Computed values

K2CaCdBi2 (Ibam) by r2SCAN+rVV10 -> quadrupole coupling size (Bi) 450 MHz, highest NQR line (Bi) 72.3 MHz
Ca2 In3 Sn3 (Pmmm) by DFT-r2SCAN -> formation energy -0.4 eV/atom
Cu1 Ni1 Te4 (C2/m) by DFT-r2SCAN -> reflectance (450 nm) 62 %, reflectance (550 nm) 70 %, reflectance (633 nm) 73 %, reflectance (650 nm) 73 %
O7 Rb4 Si2 Zn1 (P$\bar{1}$) by DFT-r2SCAN -> energy above hull 63 meV/atom, cohesive energy 4.73 eV/atom, density 3.66 g/cm³
La2 N6 Sr3 U1 (C2/m) by DFT-r2SCAN -> distance to the next valence band 0.07 eV
La1 Sc2 Te6 Tl3 (C2/m) by r2SCAN+rVV10 -> quadrupole coupling size (Sc) 2.17 MHz, highest NQR line (Sc) 0.418 MHz
AgBiF4 (I41/amd) by DFT-r2SCAN -> electron density of states mass 4.3 m_e, effective density of conduction states at 300 K 2.2e+20 per cm³, distance to the next conduction band 1.02 eV, hole mass 11 m_e, hole density of states mass 8.6 m_e, effective density of valence states at 300 K 6.3e+20 per cm³
Ba1 Co1 O5 Ru1 (P$\bar{1}$) by r2SCAN+U -> electrons per atom (filled shells, O 2p) 5.0, band centre from the valence band top (filled shells, O 2p) -3.32 eV
Ba4 Np1 S6 (R$\bar{3}$c) by DFT-HSE06 -> calculated band gap 2.6 eV
Ba3 Cr1 N4 (Pbca) by DFT-r2SCAN -> distance to the next valence band 0.00 eV
C6H5NO2S3 (P21/c) by r2SCAN+rVV10 -> volume 12 Å³/atom; vs experiment: volume = 12.37 Å³/atom (150 K, diffraction)
Ag1 Pt3 (Cmmm) by DFT-r2SCAN -> colour CIELAB (L*) 87, colour CIELAB (a*) 1, colour CIELAB (b*) 5, colour CIELAB (C*) 5
Al1 Cu2 In1 S3 Se1 (P1) by DFT-r2SCAN -> bulk modulus 76 GPa
Ge4 O9 Sr1 (P321) by r2SCAN with spin–orbit coupling -> valence spin splitting 9 meV, conduction spin splitting 0.00 meV
Cl8 Cs1 Hg2 Mn1 (P$\bar{1}$) by r2SCAN+U+rVV10 -> hole mass (at 10° from c) 6.0 m_e, hole mass (at 10° from a) 9.4 m_e, hole mass (at 8° from the normal to the ac plane) 14 m_e
RbUV2O8 (P-3m1) by r2SCAN+U -> magnetisation 0.051 T
Au1 Ir1 La2 (P2$_{1}$/m) by DFT-r2SCAN -> reflectance (450 nm) 51 %, reflectance (550 nm) 47 %, reflectance (633 nm) 46 %, reflectance (650 nm) 46 %
CaCo2Ge2 (P4/nmm) by DFT-r2SCAN -> resistivity times mean free path along worst axis 38.7 ×10⁻¹⁶ Ω m²
Ag1 Mn1 Zn4 (P4/mmm) by DFT-r2SCAN -> field gradient Vzz (Mn) 0.91 ×10²¹ V/m², field gradient's asymmetry (Mn) 0.00, quadrupole coupling size (Mn) 7.23 MHz, highest NQR line (Mn) 2.17 MHz, field gradient Vzz (Ag) 3.43 ×10²¹ V/m², field gradient's asymmetry (Ag) 0.00
YSeF (yttrium fluoroselenide) (R$\bar{3}$m) by DFT-r2SCAN -> mean electron effective mass 0.59 m_e
YNiSi (Pnma) by DFT-r2SCAN -> mean interband ε2 from 800 to 2500 nm 19
In2 Pt4 Sc1 Y1 (P$\bar{6}$m2) by DFT-r2SCAN -> nearest neighbours (Pt–Pt) 2.71 Å, nearest neighbours (Pt–In) 2.72 Å, nearest neighbours (Sc–Pt) 2.94 Å, nearest neighbours (Y–Pt) 2.98 Å
I6 Na1 Rb2 V1 (C2/m) by r2SCAN+U+rVV10 -> hole mass (at 17° from a) 0.86 m_e, hole mass (along b) 1.1 m_e, hole mass (at 17° from the normal to the ab plane) 6.8 m_e
CaPtF$_{6}$ (calcium hexafluoroplatinate) (R$\bar{3}$) by DFT-r2SCAN -> volume 15 Å³/atom; vs experiment: volume = 14.64 Å³/atom (diffraction)